Calculated properties

With DFT (r2SCAN), we obtain for In5GaS8 (space group I-4) a lattice constant a of 9.113 Å, a lattice constant c of 7.885 Å, a density of 4.566 g/cm³, a mean distance to the nearest neighbour of 2.466 Å, a shortest distance from Ga to its first shell of neighbours of 2.323 Å and a longest distance from Ga to its first shell of neighbours of 2.323 Å.
With DFT (r2SCAN), we obtain for Cs3RbLi2P2 (space group Pm) a lattice constant a of 6.562 Å, a lattice constant b of 6.312 Å, a lattice constant c of 7.013 Å, a density of 3.363 g/cm³, a mean distance to the nearest neighbour of 3.026 Å and a β of the conventional cell of 107.8 °.
In the lab, unstrained AgGaTe2 (chalcopyrite, I-42d) shows a = 6.3 Å (300 K) and a density of 6.05 g/cm³ (X-ray). With hybrid DFT (HSE06), we obtain for chalcopyrite AgGaTe2 (+1.5% biaxial strain in the (110) plane) a lattice constant a of 6.391 Å, a lattice constant c of 12.33 Å, a density of 5.712 g/cm³, a mean distance to the nearest neighbour of 2.690 Å, a shortest distance from Te to its first shell of neighbours of 2.651 Å and a longest distance from Te to its first shell of neighbours of 2.827 Å.
With DFT (r2SCAN), we obtain for chalcopyrite ZnGeSb2 (space group I-42d) (-3% biaxial strain in the (001) plane) a lattice constant a of 5.935 Å, a lattice constant c of 12.50 Å, a density of 5.757 g/cm³, a mean distance to the nearest neighbour of 2.606 Å, a shortest distance from Ge to its first shell of neighbours of 2.637 Å and a longest distance from Ge to its first shell of neighbours of 2.637 Å.
With DFT (r2SCAN), we obtain for Rb3AuBr2 (space group Immm) a lattice constant a of 4.896 Å, a lattice constant b of 6.939 Å, a lattice constant c of 14.76 Å, a density of 4.060 g/cm³, a mean distance to the nearest neighbour of 3.458 Å and a mean distance from Rb to its 6 nearest neighbours of 3.470 Å.
Experimentally, CdO (rock-salt, Fm-3m) at ambient pressure has a density of 8.15 g/cm³. Calculations on zinc-blende CdO (at 3 GPa) with DFT (r2SCAN) yield a lattice constant a of 5.050 Å, a density of 6.624 g/cm³, a mean distance to the nearest neighbour of 2.187 Å, a shortest distance from Cd to its first shell of neighbours of 2.187 Å, a longest distance from Cd to its first shell of neighbours of 2.187 Å and a change in volume of -2.588 %.
As measured, ZrCoBi (F-43m) has a = 6.174 Å (polycrystal, X-ray diffraction). With DFT (r2SCAN), we obtain for half-Heusler ZrCoBi a lattice constant a of 6.184 Å, a density of 10.09 g/cm³, a mean distance to the nearest neighbour of 2.678 Å and a mean distance from Bi to its 4 nearest neighbours of 2.678 Å.
Calculations on Ti2Sn3S7Se3 (space group P3m1) with rVV10 yield a lattice constant a of 3.679 Å, a lattice constant c of 29.54 Å, a density of 4.380 g/cm³, a mean distance to the nearest neighbour of 2.581 Å, a shortest distance from S to its first shell of neighbours of 2.466 Å and a longest distance from S to its first shell of neighbours of 2.610 Å.
With DFT (r2SCAN), we obtain for Y2IrSi (space group Amm2) a lattice constant a of 3.937 Å, a lattice constant b of 4.200 Å, a lattice constant c of 10.64 Å, a density of 7.517 g/cm³, a mean distance to the nearest neighbour of 2.722 Å and a shortest distance from Ir to its first shell of neighbours of 2.466 Å.
With r2SCAN+D3(BJ), we obtain for BiSbSeTe2 (space group C2/m) a lattice constant a of 20.59 Å, a lattice constant b of 4.249 Å, a lattice constant c of 7.375 Å, a density of 6.896 g/cm³, a mean distance to the nearest neighbour of 2.965 Å and a β of the conventional cell of 96.90 °.
With DFT (r2SCAN), we obtain for ordered Sn0.375Ge0.25Si0.375 (space group P3m1) a lattice constant a of 4.147 Å, a lattice constant c of 13.94 Å, a density of 4.682 g/cm³ and a mean distance to the nearest neighbour of 2.513 Å.
With DFT (r2SCAN), we obtain for CuAl2Se3I (space group Cm) (at 2 GPa) a lattice constant a of 12.98 Å, a lattice constant b of 3.857 Å, a lattice constant c of 6.898 Å, a density of 4.692 g/cm³, a mean distance to the nearest neighbour of 2.401 Å and a shortest distance from Al to its first shell of neighbours of 2.372 Å.